DFT (PBEsol) predicts that a neutral vacant N site (VN) (site 6 of 8) in GeSi5N8 (#6) (calculated in a cell of 28 atoms) (remark: doubtful) has a net spin moment of the cell of 0.413 μB and a largest spin moment on one atom of 0.049 μB. DFT (PBEsol) predicts that BiSbAsPO8 (#6) has a mean distance from As to its 4 nearest neighbours of 1.695 Å and a mean distance from P to its 4 nearest neighbours of 1.556 Å. DFT (PBEsol) predicts that the (010) surface plane of yttrium gallium aluminum nitride Y2GaAlN4 (#8) (3.5 Å thin film) has a mean distance to the nearest neighbour of 1.898 Å, a distance between the film's outermost nuclei of 2.359 Å and a shortest distance between two atoms of 1.801 Å. DFT (PBE) predicts that the (010) surface plane of tungsten molybdenum silicide W3MoSi8 (#71) (11.8 Å thin film) has a surface energy of 2.5 J/m². DFT (PBEsol) predicts that a Cu-for-Ni substitution (CuNi) in platinum nickel germanide PtNiGe (#59) (doped with 12.5% copper) has a density of states within about 0.4 eV of the Fermi level of 0.451 states/eV per atom. DFT (PBEsol) predicts that a (100) film of BaHCl (about 9 Å thick, with Sr for the outermost Ba) has a height between the outermost atoms of 6.504 Å and a distance from a replaced site to the nearest atom of the rest of the film of 2.356 Å. DFT (PBEsol) gives a neutral vacant In site (VIn) in zinc indium sulfide ZnIn2S4 (#227) (calculated in a cell of 28 atoms) (remark: doubtful) a net spin moment of the cell of 1.001 μB. vdW-DF-cx predicts that the cobalt boride CoB (#62) (remark: doubtful: it includes the strain energy of another functional's geometry) has an energy of formation of -0.5 eV per atom. PBE+D3(BJ) gives a neutral native Sb interstitial (Sb_i) in Sb4Se3Te3 (#2) (calculated in a cell of 30 atoms) a calculated gap between filled and empty levels of 0.000 eV. WC gives the (110) surface plane of Ta-W-Ru compound Ta2WRu (#123) (6.7 Å thin film) (remark: doubtful) a density of states within about 0.2 eV of the Fermi level of 0.883 states/eV per atom. hybrid DFT (HSE06) gives a Ga-for-Zn substitution (GaZn) (site 2 of 3) in 9R-ZnS (#160) (doped with 8.33% gallium) a calculated widest gap near the Fermi level of 2.217 eV and a calculated gap between filled and empty levels of 0.000 eV. In the lab, undoped ZnS (sphalerite, F-43m) shows a band gap of 3.6 eV (at Γ). DFT (PBE) gives a (11-20)-oriented trigonal Mg3Bi2 surface (9.3 Å thin film) an ionization potential of 3.9 eV. DFT (PBE) predicts that a neutral Si-on-Fe antisite in La2FeCoSi2 (P-4m2) (24-atom cell) has a density of states within about 0.4 eV of the Fermi level of 0.677 states/eV per atom, a spin polarisation near the Fermi level of 4.26 %, a net spin moment of the cell of 0.468 μB and a largest spin moment on one atom of 0.068 μB. LDA (VWN) predicts that 3R-MoS2 (R3m) has a hole mass (harmonic mean over directions) of 0.675 m_e. Experiment gives MoS2 (2H, P63/mmc) a hole mass of 0.8 m_e (in the basal plane, 20 K, ARPES). revTPSS gives a neutral vacant Ta site (VTa) in titanium tantalum niobium carbide TiTaNbC3 (#107) (30-atom supercell, elemental reference states) (remark: doubtful: it includes the strain energy of another functional's geometry) a defect formation energy of 5.9 eV. DFT (PBEsol) gives the potassium iron arsenide KFe2As2 (#139) a lattice constant a of 3.680 Å and a lattice constant c of 13.88 Å. In the lab, it shows a = 3.842 Å. DFT (PBEsol) gives the (010) surface of ZrGeSi (Fdd2) (11.4 Å film) (remark: doubtful: it includes the strain energy of another functional's geometry) a surface energy of 1.8 J/m². DFT (PBEsol) gives the (010) surface of HfZrO4 (P21/m) (7.2 Å film) an ionization potential of 6.0 eV. LAK predicts that substitutional As (AsSn) in gray tin (Sn) (1-in-32 replacement) (remark: doubtful: it includes the strain energy of another functional's geometry) has a substitution energy of 0.4 eV. MACE-MPA-0 (machine-learned potential) gives Sn4Ge9Si3 (#156) a shear modulus (Hill average) of 29.09 GPa, a Young's modulus (Hill average) of 75.76 GPa, an elastic constant C11 of 103.2 GPa, an elastic constant C12 of 46.60 GPa, an elastic constant C13 of 38.28 GPa and an elastic constant C33 of 122.3 GPa. DFT (PBE) predicts that a neutral native S interstitial (S_i) in Pb2SSe (#166) (calculated in a cell of 28 atoms) has a largest shift of a host atom of 0.989 Å. DFT (PBEsol) predicts that Zn6SeSTe4 (#21) (remark: doubtful: it includes the strain energy of another functional's geometry) has an energy of mixing from Zn3STe2 and Zn3SeTe2 in the I-4m2 structure of -0.558 meV/atom. DFT-LDA predicts that a neutral Al-on-In antisite (AlIn) in cadmium indium aluminum oxide CdInAlO4 (#8) (28-atom supercell, -1.6% in-plane biaxial strain, (11-20)-oriented in the ordered crystal's frame, pure-element reservoirs) (remark: doubtful: it includes the strain energy of another functional's geometry) has a defect formation energy of -2.5 eV. DFT (PBE) gives Ni2GeSi (#26) a density of states within about 0.2 eV of the Fermi level of 0.280 states/eV per atom. DFT (r2SCAN) predicts that the manganese vanadium oxide MnVO3 (#161) has a largest spin moment on one atom of 4.154 μB. DFT (PBE) gives a (100)-oriented MoOS surface (#65) (10.4 Å thin film) a mean distance to the nearest neighbour of 2.071 Å, a distance between the film's outermost nuclei of 9.381 Å and a shortest distance between two atoms of 1.837 Å. DFT (PBEsol) gives the molybdenum oxide MoO3 (#129) an energy of formation of -2.0 eV per atom. Measurements on MoO3 (orthorhombic MoO3 type, Pnma) find a formation enthalpy of -180.3 kcal/mol, or -1.955 eV/atom (298 K). PBE0 predicts that CdZnSeTe (#156) has a calculated widest gap near the Fermi level of 1.602 eV and a calculated gap between filled and empty levels of 1.602 eV. DFT (r2SCAN) gives a sheet of W2SSe3 (P2/m) (1 layer) (remark: doubtful) an electron affinity of 3.8 eV. HSE06@PBE predicts that a (110)-oriented zinc blende AlAs surface (10.1 Å thin film) has a calculated band gap of 1.5 eV. As measured, bulk AlAs (F-43m) has a band gap of 2.16 eV (approximate). DFT (PBE) gives the La-Y-Al compound LaYAl6 (#187) a density of states within about 0.4 eV of the Fermi level of 0.332 states/eV per atom, an energy of mixing from YAl3 and LaAl3 in the P63/mmc structure of 12.16 meV/atom, a shear modulus (Hill average) of 41.58 GPa, a Young's modulus (Hill average) of 103.3 GPa, a highest zone-centre vibration of the computed cell of 319.4 cm⁻¹ and a Poisson's ratio (Hill average) of 0.242. DFT (PBE) gives B2NAs (#12) a volume of 11 Å³ per atom.